We ran HISS on the (001) surface of SrAuP (space group P213) (6.5 Å film) and found that its computed direct gap E_g,dir is 1.055 eV.
When a (11-20)-oriented surface of mercury zinc telluride Hg3ZnTe4 (space group R3m) (11.3 Å thick) is calculated with HSE06, the computed direct gap E_g,dir is 1.268 eV.
When the potassium lithium copper chloride KLiCu2Cl4 (space group I222) is calculated with HISS, the computed direct gap E_g,dir is 5.310 eV.
When a (100)-oriented surface of Cs2TiClBr5 (space group I4mm) (7.5 Å thick) is calculated with PBEsol, the computed direct gap E_g,dir is 1.730 eV.
We ran r2SCAN+rVV10 on a freestanding sheet of tin telluride SnTe (space group Pnma) (3-layer) and found that its computed direct gap E_g,dir is 0.801 eV. When SnTe (ferroelectric distorted rock salt, 1 unit cell thick, Fm-3m) is measured, the band gap is 1.5 eV (few layers, film, 0.63 nm, (001) face, 4.7 K, scanning tunneling spectroscopy).
We ran HSEsol on a (110)-oriented surface of Cu2CdSiS2Te2 (space group Fmm2) (11.5 Å thick) and found that its computed direct gap E_g,dir is 1.949 eV.
We ran HSE06 on a (100)-oriented surface of RbHS (space group Cmcm) (9.8 Å thick) and found that its computed direct gap E_g,dir is 3.998 eV.
We ran PBEsol on a (100)-oriented surface of Ge2Si (space group P2/m) (film thickness: 10.3 Å, termination: H) and found that its computed direct gap E_g,dir is 1.169 eV.
We ran HISS on a (100)-oriented surface of yttrium scandium nitride YSc2N3 (space group Pmmn) (6.5 Å thick) and found that its computed direct gap E_g,dir is 2.322 eV.
When a (100)-oriented surface of cadmium mercury zinc sulfide CdHgZnS3 (space group P21) (18.1 Å thick) is calculated with LDA, the computed direct gap E_g,dir is 1.012 eV.
We ran HISS on the cesium selenide Cs2Se (space group Fdd2) and found that its computed direct gap E_g,dir is 3.433 eV.
When a (11-20)-oriented surface of barium calcium gold arsenide BaCaAu2As2 (space group P-3m1) (11.1 Å thick) is calculated with HSEsol+SOC (remark: doubtful: the gap is so narrow that the bands may be crossed or inverted), the computed direct gap E_g,dir is 0.091 eV.
We ran HSEsol on the mercury zinc telluride HgZnTe2 (space group Pna21) and found that its computed direct gap E_g,dir is 0.896 eV.
When the (110) surface of Cd2SeTe (space group I-42d) (4.4 Å film) is calculated with HSE06, the computed direct gap E_g,dir is 2.750 eV.
We ran r2SCAN+rVV10 on a (110)-oriented surface of SiSn (space group I213) (film thickness: 10.1 Å, termination: H) and found that its computed direct gap E_g,dir is 0.362 eV.
We ran HSE06+D3(BJ) on a sheet of ZnIn2S4 (space group R3m) (2 layers) (remark: doubtful: the k-points may have missed a band edge, or a crossing of bands) and found that its computed direct gap E_g,dir is 0.202 eV. When ZnIn2S4 (P63mc) is measured, the band gap is 2.98 eV (nanostructure, 4 layers, micro-absorption edge).